HgMnS2 (Cm) / AM05 / volume 22.8 Å³ per atom
La3Ti2N3O4 (I-4m2), -1% uniaxial strain along [001] / PET-OMAD-S+D3(BJ) (machine-learned potential) / volume 12.8 Å³ per atom
ZrBeSi (zirconium beryllium silicide) (P63/mmc, #194), -0.75% (10-10) biaxial strain / PBEsol / volume 14.1 Å³ per atom
LiOH (R3m), -4.5% uniaxial strain along [0001] / r²SCAN / volume 7.4 Å³ per atom [experiment: unstrained LiOH (P4/nmm): volume 9.08 Å³/atom (diffraction)]
LaCu2 intermetallic (P6/mmm, #191) / PBEsol / volume 19.8 Å³ per atom [experiment: volume 20.76 Å³/atom (diffraction)]
TiMo2Al intermetallic (Fm-3m, #225) / PBEsol / volume 15.1 Å³ per atom
pyrite-type FeTe2 (Pa-3) / LDA / volume 19.8 Å³ per atom [experiment: FeTe2 (Pnnm): volume 21.44 Å³/atom (diffraction)]
CdHgTe2 (cadmium mercury telluride) (P3m1, #156), -3% strain applied along the [11-20] axis / LDA / volume 33.1 Å³ per atom
Li4BiH4 (lithium bismuth hydride) (I4/m, #87) / PET-OMat-S (machine-learned potential) (remark: doubtful: it relaxed to a cell whose proportions differ from the given one's by over 8%) / volume 11.2 Å³ per atom
MgZnIn4O8 (magnesium zinc indium oxide) (F-43m, #216) / r²SCAN / volume 12.8 Å³ per atom
HfZr4N5 (hafnium zirconium nitride) (I4/m, #87) / PET-OMat-S (machine-learned potential) / volume 12.0 Å³ per atom
hexagonal CrSi2 / rSCAN / volume 11.6 Å³ per atom [experiment: volume 12.02 Å³/atom (diffraction)]
K2ClBr (R-3m, #166) / TPSS / volume 35.6 Å³ per atom
ferroelectric LiNbO3 / SevenNet-l3i5+D3(BJ) (machine-learned potential) / volume 10.8 Å³ per atom [experiment: volume 10.62 Å³/atom (293 K, diffraction)]
NaCl-type LaAs, -1.5% (110) biaxial strain / BLYP / volume 30.7 Å³ per atom [experiment: unstrained LaAs (Fm-3m): volume 28.72 Å³/atom (diffraction)]
PtPdNi2 (R3m) / EAM (force field) / volume 13.0 Å³ per atom
Ag2SeP (R-3m, #166), pressure: 7.5 GPa / PBEsol / volume 17.2 Å³ per atom
Gd2GaSbO7 (Imma, #74) / PBE+U / volume 12.8 Å³ per atom
Al2PbSnO6 (aluminum lead tin oxide) (Pmm2, #25) / PBEsol / volume 17.7 Å³ per atom
ZrSSe (P-6m2, #187) / optB88-vdW / volume 24.3 Å³ per atom
Pd3Ni3Zn2N2 (palladium nickel zinc nitride) (P4mm, #99) / PBEsol / volume 12.1 Å³ per atom
Si3C (P-4m2, #115), +3.6% (001) biaxial strain / PBEsol / volume 15.2 Å³ per atom
In6P5Sb (Cm, #8), -1% strain applied along the [100] axis / PET-OMAD-S (machine-learned potential) / volume 26.7 Å³ per atom
weberite-type Y3TaO7 (C2221, #20) / PBEsol / volume 13.1 Å³ per atom [experiment: volume 13.17 Å³/atom (diffraction)]
W4Ag (I4/mmm) / PET-OMat-S (machine-learned potential) / volume 16.5 Å³ per atom
MgCd2Se3 (magnesium cadmium selenide) (P21, #4), +1% strain applied along the [010] axis / PET-OMAD-S (machine-learned potential) / volume 27.6 Å³ per atom
Bi3SbTe6 (R3m, #160), -0.5% (0001) biaxial strain / PET-MAD-S 1.6+D3(BJ) (machine-learned potential) / volume 34.3 Å³ per atom
Pb3HgMgTe5 (lead mercury magnesium telluride) (R3m, #160), pressure: 4 GPa / revPBE / volume 30.8 Å³ per atom
Pr12Ni6Pb intermetallic (Im-3, #204) / PBE / volume 27.6 Å³ per atom
Ru4PdNi3Si4 (ruthenium palladium nickel silicide) (Pm, #6), -0.5% strain applied along the [010] axis / PBEsol / volume 12.2 Å³ per atom
Sr3Ta2S7 (strontium tantalum sulfide) (C2/m, #12), pressure: 1 GPa / PET-OMat-S (machine-learned potential) / volume 23.5 Å³ per atom
SiIn (I-4m2, #119), pressure: 0.5 GPa / PW91 / volume 21.9 Å³ per atom